Simulation summary

formula; system; method; ionization potential [eV]; measured
3R-gallium selenide; isolated sheet, 1L; LDA; 6.08; GaSe (P-6m2): ionisation energy 5.4 eV (ultraviolet photoemission in ultrahigh vacuum)